Task: estimate the r2SCAN+SOC result for a cubic AgAuMg2(110) slab (Fm-3m, No. 225) (t_film = 13.8 Å).
Answer: workfunction 4.10 eV

Task: estimate the vdW-DF3-opt2 result for Sb substituting for As in TeAsI (C2/m) (1 in 12) (remark: doubtful: it includes the strain energy of another functional's geometry).
Answer: substitutional energy -0.29 eV

Task: estimate the LDA result for neutral C in an interstitial position (C_i) in rhombohedral CoFe3Si4 (R3, No. 146) (32-atom host supercell).
Answer: mean density of states in a window of roughly ±0.4 eV centred on EF 0.699 states/eV per atom, spin polarisation in the vicinity of the Fermi level -13.33 %, net spin magnetization integrated over the cell 6.804 μ_B and largest on-site spin moment 0.528 μ_B

Q: What does GGA-PBEsol give for the (100) surface of Ta3Al2 (P4/mbm) (17.3 Å film)?
A: The workfunction is 4.39 eV.

Q: What does GGA-PBEsol give for K2CdGeSe4 (I-4)?
A: The computed direct gap Eg,dir is 1.522 eV.

Task: estimate the r²SCAN result for a substitutional Cd impurity at the Zn site (Cd_Zn) in stannite Cu2S4SnZn (1 of 4 replaced).
Answer: computed widest band gap in the vicinity of the Fermi level 0.341 eV and computed gap between the highest occupied and lowest unoccupied levels 0.341 eV

Task: estimate the r²SCAN result for a neutral Mg antisite on the Ca site (Mg_Ca) in orthorhombic CaCuMg (Pbcm, No. 57) (24-atom host supercell).
Answer: mean density of states in a window of roughly ±0.4 eV centred on EF 0.465 states/eV per atom

Q: What does r²SCAN give for a neutral Ca antisite on the Sn site (Ca_Sn) (13-fold site) in monoclinic Au3Ca2Sn2 (C2/m, No. 12) (42-atom host supercell)?
A: The mean density of states in a window of roughly ±0.4 eV centred on EF is 0.292 states/eV per atom.

Q: What does GGA-PBEsol give for an orthorhombic Ge3HfPd3Sc2(010) slab (Amm2, No. 38) (t_film = 17.4 Å)?
A: The mean density of states in a window of roughly ±0.2 eV centred on EF is 0.606 states/eV per atom.

Q: What does HISS+SOC give for a 2D sheet of monoclinic Mo2S4Te2W (Cm, No. 8) (1L)?
A: The E_vac − E_CBM is 3.73 eV.

Task: estimate the r²SCAN result for Sc4Ir3Ni (I4/mmm).
Answer: lattice constant a 4.482 Å and cell parameter along the c axis 13.03 Å

Task: estimate the GGA-PBEsol result for a substitutional Ga impurity at the Ge site (Ga_Ge) (site 2 of 7) in monoclinic ordered Sn0.1875Ge0.4375Si0.375 (Cm, No. 8) (1 of 14 replaced).
Answer: mean density of states in a window of roughly ±0.4 eV centred on EF 0.112 states/eV per atom

Q: What does HSE give for a monoclinic CoGeZr2(001) slab (P21/m, No. 11) (t_film = 13.7 Å) (remark: doubtful: it includes the strain energy of another functional's geometry)?
A: The specific surface energy is 1.72 J/m^2.

Task: estimate the SevenNet-0 (machine-learned potential) result for monoclinic Cd2O7Ta2 (C2/m, No. 12).
Answer: mean atomic volume 16.2 A^3/atom
Experimentally, Cd2O7Ta2 (Fd-3m) has a volume of 12.71 Å³/atom (diffraction).

Q: What does r2SCAN+rVV10 give for a substitutional Sn impurity at the Ge site (Sn_Ge) in monoclinic GeH3K (P21/m, No. 11) (1 of 6 replaced) (remark: doubtful: it includes the strain energy of another functional's geometry)?
A: The substitutional energy is 0.35 eV.

Q: What does r²SCAN give for Hf5ZrZn2O2 (Amm2)?
A: The bulk modulus B is 158 GPa.

Q: What does r²SCAN give for a slab model of the (110) surface of Au5LaY4 (≈10-Å-thick layer) (remark: doubtful)?
A: The mean density of states in a window of roughly ±0.2 eV centred on EF is 0.874 states/eV per atom.

Q: What does GGA-PBEsol give for a monoclinic Cu2Te3Zr(001) slab (C2/m, No. 12) (t_film = 21.4 Å)?
A: The specific surface energy is 0.39 J/m^2.

Q: What does GFN1-xTB (tight binding) give for monoclinic NbS8W3 (Pm, No. 6)?
A: The mean density of states in a window of roughly ±0.4 eV centred on EF is 0.436 states/eV per atom.

Task: estimate the HSE result for a sheet of InTaOBr4 (C2) (4 layers).
Answer: computed band gap 1.53 eV

Q: What does HSE give for a monoclinic Pd8SbSe2(100) slab (C2/m, No. 12) (t_film = 13.9 Å) (remark: doubtful: the k-mesh, or the interpolation on it, may be too coarse)?
A: The workfunction is 4.81 eV.

Q: What does HSE give for a substitutional Br impurity at the F site (Br_F) (3-fold site) in monoclinic CrF4Na2 (P21/c, No. 14) (1 of 16 replaced)?
A: The computed widest band gap in the vicinity of the Fermi level is 3.033 eV, the computed gap between the highest occupied and lowest unoccupied levels is 3.033 eV, the net spin magnetization integrated over the cell is 16 μ_B and the largest on-site spin moment is 3.324 μ_B.

Task: estimate the vdW-DF2 result for the neutral Cu vacancy (V_Cu) in cubic Al4CuNi3 (Im-3m, No. 229) (32-atom host supercell).
Answer: mean density of states in a window of roughly ±0.4 eV centred on EF 0.366 states/eV per atom

Q: What does TM give for monoclinic N4Ta3W (C2, No. 5) (remark: doubtful: it includes the strain energy of another functional's geometry)?
A: The mixing energy relative to WN and TaN in the I41md structure is 6.336 meV atom⁻¹.